Calculated properties

Q: What does HSE give for SnMnO4 (space group P21/c)?
A: The calculated energy band gap is 2.5 eV.

Task: estimate the HSE result for GeLa2Lu2OSi (space group Cmcm, #63).
Answer: DOS within ~0.4 eV of E_F 0.596 states/eV per atom

Q: What does LDA (VWN) give for CrHgO2 (space group R-3m) (spins up-down-up-down)?
A: The DOS within ~0.4 eV of E_F is 0.692 states/eV per atom, the maximum site-projected spin moment is 1.968 μ_B and the relative energy (ferromagnetic start = 0) is 78.13 meV per Cr atom.

Q: What does GGA-PBEsol give for Al4CN2Se (space group I-42m, #121) (remark: without LO-TO splitting)?
A: The highest Γ-point phonon frequency is 801 cm^-1.

Task: estimate the HSE06+D3(BJ) result for p-chloranil (C6Cl4O2) (pressure: 4.5 GPa).
Answer: calculated direct band gap 2.255 eV and directional harmonic mean hole mass ⟨1/m_h*⟩⁻¹ 1.674 m0

Task: estimate the r²SCAN result for potassium indium sulfide (KInS2) (space group C2, #5).
Answer: cell volume per atom 35 Å³ per atom
Experimentally, KInS2 (C2/c) has a volume of 27.91 Å³/atom (diffraction).

Task: estimate the HSE06+D3 result for C4Cl3CoO4Si (space group R3, #146) (pressure: 4.5 GPa).
Answer: cell volume per atom 16 Å³ per atom

Task: estimate the DD-RSH-CAM result for H8NC3Cl (space group P21/c) (+2.4% uniaxial strain along [010], other dimensions held).
Answer: calculated energy band gap 9.3 eV